First-principles data

Ti3MoGa2 intermetallic in P4/mmm, No. 123
functional: r²SCAN+SOC
average volume per atom: 16 Å³/atom

cuprous oxide (Cu2O) in Cmcm, No. 63
functional: r2SCAN
average volume per atom: 13 Å³/atom
measured: Cu2O (Pn-3m): volume = 12.97 Å³/atom (diffraction)

C2 Ge4 Si1 Sn1 in Pm, No. 6
functional: GFN1-xTB (tight binding)
average volume per atom: 16 Å³/atom

Ca8Pd5AuZn2 intermetallic in Fmm2, No. 42
functional: MACE-MPA-0 (machine-learned potential)
average volume per atom: 25 Å³/atom

hafnium zirconium nitride (Hf2Zr3N5) in I4/mmm, No. 139
functional: PET-MAD-S 1.6 (machine-learned potential)
average volume per atom: 12 Å³/atom

Mo2AlSiGe2 in Amm2
functional: r²SCAN+rVV10
average volume per atom: 14 Å³/atom

Cl1 In1 O4 Sb2 in P4/mmm, No. 123
functional: SevenNet-l3i5 (machine-learned potential)
average volume per atom: 16 Å³/atom

HfSe2 in Pca21
functional: HSE06
average volume per atom: 23 Å³/atom

Hf3Si2 in P4/mbm
functional: PBEsol
average volume per atom: 18 Å³/atom

Al1 As2 Ga2 P1 in C2/m, No. 12
functional: LDA
average volume per atom: 17 Å³/atom

CoNi2Al4 intermetallic in C2/m, No. 12
functional: MACE-MPA-0 (machine-learned potential)
average volume per atom: 12 Å³/atom

rubidium lead oxide (Rb2PbO3) in Pnma, No. 62
functional: r2SCAN
average volume per atom: 20 Å³/atom
measured: volume = 20.16 Å³/atom (diffraction)

Ag6Al intermetallic in R-3, No. 148
functional: EAM (force field)
average volume per atom: 17 Å³/atom

As1 In4 P2 Sb1 in P3m1, No. 156
functional: r2SCAN
average volume per atom: 29 Å³/atom

Ta4Ga2N in Pbam
functional: PBEsol
average volume per atom: 15 Å³/atom

Be4 O3 S1 in Imma, No. 74
functional: SevenNet-0 (machine-learned potential)
average volume per atom: 9 Å³/atom

3R-copper aluminum oxide
functional: PBEsol
average volume per atom: 10 Å³/atom
measured: volume = 10.04 Å³/atom (diffraction)

indium gold tin antimonide (In2Au6SnSb) in Pmm2, No. 25
functional: PET-MAD-S 1.6 (machine-learned potential)
average volume per atom: 21 Å³/atom

corundum-type titanium(III) oxide
functional: PBEsol
average volume per atom: 10 Å³/atom
measured: volume = 10.44 Å³/atom (diffraction)

barium copper germanide (BaCuGe3) in Fmm2, No. 42
functional: HSE06
average volume per atom: 21 Å³/atom

Ge3 Si2 Sn3 in Cm, No. 8
functional: GFN1-xTB (tight binding)
average volume per atom: 26 Å³/atom

As1 Br1 Cd1 Hg1 in Pmma, No. 51
functional: r²SCAN+D3(BJ)
average volume per atom: 31 Å³/atom

BaLa3TeS3 in Imma
functional: PBEsol
average volume per atom: 28 Å³/atom

scandium tin oxide (Sc2SnO2) in I4/mmm, No. 139
functional: LDA
average volume per atom: 16 Å³/atom